At the r2SCAN level, CuGaAl2Si2O10 in Pca2_1, No. 29 shows a shear elastic modulus of 78 GPa and an elastic modulus (E) of 199 GPa.
At the r2SCAN level, a GaSi23(211) slab in Pm-3n, No. 223 shows a γ_surf of 1.04 J/m^2.
According to r2SCAN+rVV10, Sr5Nb2O10 in Pc, No. 7 has a ρ of 5.25 g/cm^3, an E_hull (compound itself excluded from the hull) of 27 meV atom⁻¹ and an E_coh of 6.23 eV per atom.
According to r2SCAN+rVV10, CuInTiS4 in P4_122, No. 91 has an average volume per atom of 19.2 Å³ per atom.
According to r2SCAN+rVV10, Ba3NiP2 in Pnma, No. 62 has a bulk elastic modulus of 39 GPa.
At the r2SCAN+rVV10 level, GeSb4Te4 in P-3m1, No. 164 shows a shear elastic modulus of 25 GPa and an elastic modulus (E) of 61 GPa.
According to r2SCAN, EuTa7O19 in P6_322, No. 182 has a ΔEf of -3.13 eV per atom.
According to r2SCAN, LaAuAl6 in P4/mmm, No. 123 has a ΔEf of -0.42 eV per atom.
At the r2SCAN level, CuMgBeAlS4 in Pc, No. 7 shows a conduction-band density of states effective mass of 0.93 mₑ, a m*_DOS,h of 9.07 mₑ, a smallest splitting between the lowest and next conduction bands near the conduction band minimum of 0.05 eV, an electron effective mass in the lightest direction of 0.34 mₑ, an effective electron mass mn* in the direction of largest mass of 0.94 mₑ and a magnitude of the exchange splitting of the conduction band edge of 0.00 eV.
At the the study of adsorption in HSE06 (starting from r2SCAN's structures) level, a Nb3Ag(001) slab in C2/m, No. 12 (remark: on one of two sides that nearly tie) shows a ΔE_O* (HSE06) of 2.26 eV.
According to r2SCAN with independent particles and HSE06's gap, at long wavelengths, Gd8Si4O19 in P1 (gap: HSE06, wavelength: 589, thickness: 500) has a long-wavelength refractive index (IPA) of 1.90 and an independent-particle birefringence Δn in the long-wavelength limit of 0.036.
According to r2SCAN, AlIrCl6 in C2, No. 5 has a clamped-ion permittivity ε∞ computed with the r2SCAN functional of 3.71.
At the r2SCAN+rVV10 level, a UGeTe4(010) slab in Cmc2_1, No. 36 shows a semilocal EA of 4.47 eV and an IE (semilocal DFT) of 4.91 eV.
At the HSE06 level, HgSc2F6 in Fd-3m, No. 227 shows a theoretical energy band gap of 4.46 eV.
According to PBEsol, Mg2TiO4 in P4122 has a shear elastic modulus of 72 GPa and an elastic modulus (E) of 187 GPa.
According to r2SCAN+rVV10, La4YON4 in R-3m, No. 166 has a shear elastic modulus of 76 GPa and an elastic modulus (E) of 193 GPa.
At the HSE06 level, LiInSe2 in I41/amd shows a theoretical energy band gap of 1.05 eV. As measured, LiInSe2 (Pna21) has a band gap of 2.86 eV.
At the r2SCAN level, Th2Ir2Pt4Ga in C2, No. 5 shows a ρ of 16.79 g/cm^3, an E_hull (compound itself excluded from the hull) of 51 meV atom⁻¹, an E_coh of 6.69 eV per atom and a density of states at the Fermi energy of 0.43 per eV per atom.
At the r2SCAN+U+rVV10 level, NiW2O7 in P2/c shows a ΔEf of -1.98 eV per atom.
At the r2SCAN+U level, elpasolite Cs2KCrF6 shows a ΔEf of -3.15 eV per atom.
According to PBEsol, Au2Ti4N3 in P-3m1 has a ρ of 9.79 g/cm^3, an E_hull (compound itself excluded from the hull) of 22 meV atom⁻¹ and a density of states at the Fermi energy of 0.50 per eV per atom.
According to HSE06, SrCa3SnSi in R-3m, No. 166 has a theoretical energy band gap of 0.75 eV.
At the PBEsol level, ScCoGa in Pnma, No. 62 shows a ρ of 6.34 g/cm^3, an E_hull (compound itself excluded from the hull) of 0 meV atom⁻¹ and a density of states at the Fermi energy of 0.81 per eV per atom.
According to r2SCAN, NiPd7 in Fm-3m, No. 225 has a ρ of 11.48 g/cm^3.
According to r2SCAN+U, CaFeSnSb2(PO4)6 in R3, No. 146 has an average volume per atom of 12.9 Å³ per atom.
According to r2SCAN+rVV10, a neutral Bi vacancy (VBi) in SrPb2Bi in P4/mmm, No. 123 (Bi-rich) has a defect formation enthalpy ΔHf of 1.08 eV.
According to r2SCAN+rVV10, LiCuCdSiSe4 in Pc, No. 7 has a shear elastic modulus of 19 GPa and an elastic modulus (E) of 51 GPa.
According to r2SCAN, B2 IrAl in Pm-3m has a ΔEf of -1.04 eV per atom. As measured, it has a formation enthalpy of -185 kJ/mol (give or take 0.018, by direct synthesis calorimetry).
At the r2SCAN level, NiZn3 in Pm-3m, No. 221 shows an average volume per atom of 12.6 Å³ per atom.
According to r2SCAN, MgZn5O6 in Cm has a ΔEf of -1.83 eV per atom.
At the r2SCAN level, Re2O5F in P4/mmm, No. 123 shows a bulk elastic modulus of 229 GPa.
At the r2SCAN level, a MnW6O12(12-32) slab in R-3, No. 148 (remark: perhaps lowered by a distortion) shows a γ_surf of 2.17 J/m^2.